Calculated properties

Q: What does r2SCAN+rVV10 give for SnICl [P2$_1$/m] (remark: without LO-TO splitting)?
A: The highest zone-center phonon frequency is 243 cm-1.

Measurements on AgI (P63mc) find a highest zone-centre phonon of 112 cm⁻¹ (nanostructure, Raman scattering).
Task: estimate the r2SCAN+rVV10 result for AgI [Fm$\bar{3}$m] (remark: without LO-TO splitting).
Answer: highest zone-center phonon frequency 67 cm-1

Task: estimate the r²SCAN result for K$_2$AlF$_5$ [P4/mmm] (remark: without LO-TO splitting).
Answer: highest zone-center phonon frequency 639 cm-1

Q: What does r2SCAN+rVV10 give for LiScCdP$_2$ [P3m1] (remark: without LO-TO splitting)?
A: The highest zone-center phonon frequency is 408 cm-1.

Task: estimate the r2SCAN+rVV10 result for KSnSb [P6$_3$mc] (remark: without LO-TO splitting).
Answer: highest zone-center phonon frequency 182 cm-1

Task: estimate the r2SCAN+rVV10 result for Zr$_2$O$_3$(C$_4$O$_4$) [Cmmm] (remark: without LO-TO splitting).
Answer: highest zone-center phonon frequency 1833 cm-1

Task: estimate the r²SCAN result for NaLi$_3$SiO$_4$ [P4$_2$] (remark: without LO-TO splitting).
Answer: highest zone-center phonon frequency 953 cm-1

Task: estimate the r²SCAN result for Ra$_2$IBrF$_2$ [P4mm] (remark: without LO-TO splitting).
Answer: highest zone-center phonon frequency 246 cm-1